First-principles data

1. MnTiCaSrO6 [Pmmm], +1.5% biaxial strain in the (001) plane: PBE+U maximum atom-resolved spin moment 3.157 μB
2. CuRh [Pmma], +1.2% uniaxial strain along [010]: MACE-MPA-0 (machine-learned potential) cell volume per atom 13.3 Å3/atom
3. Al2AsSb [R3m]: PBE calculated minimum vertical band gap 0.361 eV
4. SnTiPb2O6 [Fm-3m], +2% uniaxial strain along [110], other dimensions held: BLYP strain energy Es 2.582 meV atom⁻¹, applied uniaxial stress (σ > 0 for tension) 2.981 GPa
5. YGa2AlN4 [Pm]: HSE06@PBE calculated band gap Eg 2.38 eV
6. CaMnCo4O8 [F-43m]: r2SCAN magnetic moment 0.36 Bohr magnetons per atom
7. Al5GaP3As3 [P3m1], -1% biaxial strain in the (0001) plane: PBEsol+D3(BJ) cell volume per atom 20.9 Å3/atom
8. GaAl3As4 [P2/m]: SevenNet-l3i5 (machine-learned potential) cell volume per atom 18.9 Å3/atom
9. ZB indium phosphide: LDA bulk elastic modulus 71 GPa [observed: bulk modulus 71 GPa (from measured elastic constants)]
10. GeSi2 [P-3m1], +1% biaxial strain in the (0001) plane: r2SCAN average electron effective mass 0.28 m₀
11. InCuAg [I4mm], -0.5% uniaxial strain along [001]: PBEsol density of states N(E) averaged over approximately EF ± 0.2 eV 0.252 states/eV per atom, mean Fermi speed 11.85 10⁵ m/s, strain energy Es 0.138 meV atom⁻¹, applied uniaxial stress (σ > 0 for tension) -0.436 GPa
12. Sn2ZrS6, 2D sheet, +0.5% biaxial strain in its plane: HSE06@PBE calculated band gap Eg 1.86 eV